DFT results

tetragonal Ho1 Te4 Tl1 (P4/nbm) was studied in HSE06 hybrid DFT (remark: 4f levels left out), where its computed bandgap equals 0.51 eV.
Within r2SCAN meta-GGA, monoclinic N3 Ti2 Zr2 (C2/m) is found to have a computed bandgap of 0.00 eV.
Ba3Lu2O6 (Cmce) was studied in HSE06 hybrid DFT, where its computed bandgap equals 3.91 eV.
Within HSE06 hybrid DFT, TaRhSn (F-43m) is found to have a computed bandgap of 1.62 eV.
Mg2SeS (R-3m) was studied in G0W0 with spin-orbit coupling, where its computed bandgap equals 3.76 eV.
As measured, CoPtO2 (R-3m) has a band gap of 0 eV (delafossite 3R, metallic, no gap). delafossite platinum cobaltate was studied in r2SCAN meta-GGA, where its computed bandgap equals 0.00 eV.
Within HSE06 hybrid DFT, cubic rubidium perchlorate is found to have a computed bandgap of 7.23 eV.
Within HSE06 hybrid DFT, monoclinic Sc1 Se2 (C2/m) is found to have a computed bandgap of 0.91 eV.
Within r2SCAN meta-GGA, trigonal Ge2 Te3 (P-31m) is found to have a computed bandgap of 0.00 eV.
Experimentally, Y2Mo3O12 (phase not stated) has an optical gap of 4.1 eV (undoped, sol-gel sample, absorbs water, optical absorption). orthorhombic Y2Mo3O12 (yttrium molybdate) (Pba2) was studied in HSE06 hybrid DFT, where its computed bandgap equals 5.16 eV.
Within HSE06 hybrid DFT, Sr3MgTa2O9 (P-3m1) is found to have a computed bandgap of 4.87 eV.
triclinic F6 In2 Mn1 (P-1) was studied in HSE06 hybrid DFT, where its computed bandgap equals 3.56 eV.
zircon-type cerium(IV) silicate was studied in HSE06 hybrid DFT, where its computed bandgap equals 3.19 eV.
Al2SbP (I-42d) was studied in HSEsol, where its computed bandgap equals 1.71 eV.
Within HSE06 hybrid DFT, Gd2SeI2 (R-3m) is found to have a computed bandgap of 0.00 eV.
Within r2SCAN+rVV10, rock-salt calcium polonide is found to have a computed bandgap of 1.72 eV.